Sr₂TeSe₂ (space group I4/mmm, tetragonal), external pressure of 2 GPa; DFT-HSE06; mean atomic volume 29.5 A^3/atom
CaCuTe₂ (space group P4/mmm, tetragonal), fixed CaAgTe₂ cell; TPSS; D(E) averaged from about 0.2 eV below to about 0.2 eV above E_F 0.625 states/eV per atom; average electron speed at the Fermi level 4.226 10⁵ m/s
Ba2ZnSn (space group Imm2); DFT-r2SCAN; average electron speed at the Fermi level 2.927 10⁵ m/s
Pt₃Sn (space group Fm-3m, cubic); DFT-PBEsol; mean atomic volume 16.3 A^3/atom [experimental value: Pt3Sn (Pm-3m): volume = 16.00 Å³/atom (diffraction)]
PbNa₂GeO₄ (space group I222, orthorhombic); DFT-HSE06; mean atomic volume 14.0 A^3/atom
IrSi₂ (space group Fm-3m, cubic); DFT-PBEsol; formation energy -0.55 eV atom⁻¹
antimony(III,V) oxide (SbO₂) (space group C2/c, monoclinic), fixed BiO₂ cell; evGW0@r2SCAN; computed E_gap 3.34 eV [experimental value: unstrained SbO2 (Pna21): band gap = 3.26 eV (powder, UV-vis absorption at room temperature)]
Zn₂HgSe₂Te (space group Cm, monoclinic); DFT-PBEsol; density 6.537 g cm⁻³; average distance from each atom to its closest neighbor 2.504 Å; unit-cell parameter a 13.85 Å; cell parameter along the b axis 4.194 Å; unit cell dimension c 5.959 Å; angle β between the conventional lattice vectors a and c 115.1 °
Sc5PdSi4 (space group P4/mmm); vdW-DF2 (remark: doubtful: the cell's symmetry or starting geometry may have kept it from a lower structure); formation energy -0.40 eV atom⁻¹
thallium antimony ditelluride (TlSbTe₂) (space group R-3m, rhombohedral), external pressure of 4.5 GPa; DFT-r2SCAN; volume strain ε_V -10.14 %
HfFeSi (space group P4/nmm, tetragonal); DFT-PBEsol; elastic modulus C33 277.0 GPa; elastic modulus C44 81.83 GPa; Poisson's ratio (Voigt–Reuss–Hill average) 0.278; v_L (polycrystal) 5.405 km s⁻¹; transverse wave speed c_T in a polycrystalline solid 2.998 km s⁻¹; elastic Debye temperature θ_D 407.1 K
Co₂PdPtMn₈ (space group C2/m, monoclinic); PBEsol+DMFT; maximum long-time d-shell magnetic moment in the paramagnetic phase 1.892 μB; max. instantaneous d moment 2.710 μB; quasiparticle mass enhancement factor m*/m_b 3.774
CdZn₃Se₂Te₂ (space group R3m, rhombohedral); DFT-r2SCAN; formation energy -0.67 eV atom⁻¹
SrSbS₄ (space group P-1, triclinic); DFT-PBEsol; density 3.779 g cm⁻³; average distance from each atom to its closest neighbor 2.435 Å; unit-cell parameter a 5.431 Å; cell parameter along the b axis 6.901 Å; unit cell dimension c 8.336 Å; ⟨d_NN⟩ (Sb site, 4-fold coordination) 2.432 Å
Cd₃HgS₂Se₂ (space group R3m, rhombohedral); PET-OMat-S (machine-learned potential); formation energy -0.50 eV atom⁻¹
cubic caesium cadmium chloride (space group Pm-3m, cubic); DFT-PBEsol; compression modulus 36 GPa
SiSb₄Te₇ (space group P-3m1, trigonal), (0001) in-plane biaxial strain of +1.2%; DFT (LDA); computed E_gap 0.15 eV
Ag2Al (space group Cmmm), +0.5% uniaxial strain along [010]; DFT-r2SCAN; unit-cell parameter a 4.191 Å; cell parameter along the b axis 12.54 Å; unit cell dimension c 3.761 Å; density 8.155 g cm⁻³; average distance from each atom to its closest neighbor 2.783 Å; smallest first-neighbour distance of aluminum 2.771 Å [experimental value: unstrained Ag2Al (Mg type (hP2), P63/mmc): density = 8.12 g/cm³]
TaPtSi (space group Cmcm); DFT-PBEsol; lowest optical phonon frequency at Γ (imaginary shown as negative) 70.97 1/cm
Hf₄Fe₃Co (space group Pmmm, orthorhombic); DFT-r2SCAN (remark: doubtful: it includes the strain energy of another functional's geometry); formation energy -0.22 eV atom⁻¹
orthorhombic tridymite (silicon dioxide) (space group C222₁, orthorhombic), (010) in-plane biaxial strain of +1.6%; DSH; computed E_gap 10.58 eV [experimental value: unstrained SiO2 (phase not stated): band gap = 9.0 eV (300 K)]
RuRh₂In₃ (space group I4/mmm, tetragonal), (001) in-plane biaxial strain of +1.5%; PET-MAD-S 1.6 (machine-learned potential); E(ε) − E(0) 5.715 meV atom⁻¹; mean in-plane normal stress in the tension-positive convention 3.721 GPa
SnHgZnTe₃ (space group I4mm, tetragonal), external pressure of 1 GPa; DFT-r2SCAN; unit-cell parameter a 4.272 Å; unit cell dimension c 18.09 Å; density 7.721 g cm⁻³; average distance from each atom to its closest neighbor 2.890 Å; ⟨d_NN⟩ (Sn site, 6-fold coordination) 3.042 Å
RhCo₃Al₄ (space group P4/mmm, tetragonal); DFT-r2SCAN; formation energy -0.71 eV atom⁻¹